Simulation summary

We ran GGA-PBEsol on Ni3Zn2Ga (#123) and found that its ΔH_f is -0.3 eV atom⁻¹.
When IrCo2Al (P4/mmm) is calculated with GGA-PBE, the ΔH_f is -0.2 eV atom⁻¹.
We ran GGA-PBE on CaZrNi6Si4 (#191) and found that its ΔH_f is -0.6 eV atom⁻¹.
When NbTi3Si4 (#6) is calculated with GGA-PBE (remark: doubtful: it includes the strain energy of another functional's geometry), the ΔH_f is -0.7 eV atom⁻¹.
When ordered Sn0.4Ge0.6Se (#12) is calculated with GGA-PBE, the ΔH_f is -0.3 eV atom⁻¹.
When Mg2ZnN2 (#139) is calculated with GGA-PBE (remark: doubtful: it includes the strain energy of another functional's geometry), the ΔH_f is -0.5 eV atom⁻¹.
When HfZr5N6 (#10) is calculated with optB86b-vdW (remark: doubtful: it includes the strain energy of another functional's geometry), the ΔH_f is -2.0 eV atom⁻¹.
In the lab, WC (P-6m2) shows a formation enthalpy of -41 kJ/mol (hexagonal). When hexagonal WC (P-6m2) is calculated with GGA-PBE, the ΔH_f is -0.2 eV atom⁻¹.
Experiment gives InAs (F-43m) a formation enthalpy of -59.99 kJ/mol (298 K, tin solution calorimetry). We ran PET-OMat-S (machine-learned potential) on NaCl-type InAs and found that its ΔH_f is 0.0 eV atom⁻¹.
We ran r²SCAN+rVV10 on IrCu5 (#166) (remark: doubtful: it includes the strain energy of another functional's geometry) and found that its ΔH_f is 0.4 eV atom⁻¹.
We ran PET-MAD-S 1.6 (machine-learned potential) on Cd2STe (P4/mmm) and found that its ΔH_f is -0.5 eV atom⁻¹.
When KMgSb (#186) is calculated with GGA-PBEsol, the ΔH_f is -0.4 eV atom⁻¹.